Simulation summary

According to DFT (PBEsol), Cu₂SiSe₃ in Imm2, orthorhombic has a theoretical band gap of 0.0 eV.
At the DFT (LDA) level, ZrPd₃Au₂ in Cmmm, orthorhombic ((001) plane strained biaxially by +2%) shows a theoretical band gap of 0.0 eV.
According to hybrid DFT (HSE06), TlSe-type In₀.₅Ga₀.₅Te in I4/mcm, tetragonal (under 4 GPa pressure) has a theoretical band gap of 0.0 eV.
According to hybrid DFT (HSE06), KHClI in Pm, monoclinic (under 4 GPa pressure) has a theoretical band gap of 4.6 eV.
According to DFT (PBEsol), BaPdCdGa in R3m, rhombohedral (under uniaxial strain of +1% in the [0001] direction) has a theoretical band gap of 0.0 eV.
According to MS2, SnPb₂SSe₂ in P3̄m1, trigonal (remark: doubtful: the gap is so narrow that the bands may be crossed or inverted) has a theoretical band gap of 0.1 eV.
At the GW (G₀W₀@PBEsol) level, cubic BAs (under uniaxial strain of -1% in the [001] direction) shows a theoretical band gap of 1.6 eV. When unstrained BAs (cubic, F-43m) is measured, the band gap is 1.81 eV.
According to AM05, Sc₂NiAs in Amm2, orthorhombic has a theoretical band gap of 0.0 eV.
At the hybrid DFT (HSE06) level, ZnAs in Pbca (-0.8% uniaxial strain along [010]) shows a theoretical band gap of 0.9 eV. Measurements on unstrained ZnAs (Pbca) find a band gap of 0.9 eV (diffuse reflectance).
At the r2SCAN0 level, Rb₂LiInBr₂Cl₄ in P1̄, triclinic shows a theoretical band gap of 5.5 eV.
At the hybrid DFT (HSE06) level, Rb₂TlI₃ in Immm, orthorhombic shows a theoretical band gap of 4.2 eV.
At the hybrid DFT (HSE06) level, Pb2IrBiO6 in R-3 shows a theoretical band gap of 0.0 eV.
According to DFT (LDA), Nb₂Au in P4/nmm, tetragonal has a theoretical band gap of 0.0 eV.
According to evGW@r2SCAN, MgAg₂GeSe₄ in I4̄2m, tetragonal has a theoretical band gap of 1.5 eV.
At the DSH level, ZnAlSbSe in R3m shows a theoretical band gap of 1.2 eV.
At the HSE06+D3 level, SbF₃ in Cmcm, orthorhombic shows a theoretical band gap of 5.0 eV. Experiment gives SbF3 (Ama2) an optical gap of 4.3 eV (UV-vis-NIR absorption edge).
At the HSEsol level, ordered Ti₀.₇₅Zr₀.₂₅ in Cmmm, orthorhombic shows a theoretical band gap of 0.0 eV. Experimentally, Ti0.75Zr0.25 (alloy, α (hcp), P63/mmc) has a band gap of 0 eV (a metal, no gap).
According to AM05, MgY2F8 in C2/m (+3% uniaxial strain along [010], other dimensions held) has a theoretical band gap of 7.3 eV.
According to DFT (r2SCAN), In2Ga2N3Sb in R3m (at 4 GPa) has a theoretical band gap of 0.0 eV.
At the hybrid DFT (HSE06) level, ordered In₀.₇₅Al₀.₂₅Sb in I4̄2m, tetragonal shows a theoretical band gap of 0.8 eV.
According to DFT (PBEsol), Ca₂MgSbAs in Cmc2₁, orthorhombic has a theoretical band gap of 0.4 eV.
At the RS-DDH level, Ga3PAs2 in P3m1 shows a theoretical band gap of 1.4 eV.
According to HISS, Ba₂Pd₂SiGe₅ in Amm2, orthorhombic has a theoretical band gap of 0.0 eV.
At the DFT (r2SCAN) level, OsAl₂ in I4/mmm, tetragonal shows a theoretical band gap of 0.5 eV.
At the HSE12s level, CaAu₂Si in R3̄m, rhombohedral shows a theoretical band gap of 0.0 eV.
At the HSE12+SOC level, La₂YCd in P4/mmm, tetragonal shows a theoretical band gap of 0.0 eV.
According to CAM-B3LYP, In2Al2PAs3 in P3m1 has a theoretical band gap of 3.9 eV.
At the DFT (PBEsol) level, Pd2GaSi in P4/mmm shows a theoretical band gap of 0.0 eV.
According to rev-vdW-DF2, Cd₅ZnS₄Te₂ in Cm, monoclinic has a theoretical band gap of 0.2 eV.
At the DFT (PBEsol) level, Pd₂AuIn₄ in C2/m, monoclinic (shear strain of +3% between the [010] and [001] directions) shows a theoretical band gap of 0.0 eV.
According to DFT (r2SCAN), BeCdSeTe in Pmm2, orthorhombic (ε_biax = +1.5% in the (100) plane, all other strains zero) has a theoretical band gap of 1.3 eV.
At the r2SCANh level, CsKSn₂O₃ in C2, monoclinic shows a theoretical band gap of 2.2 eV.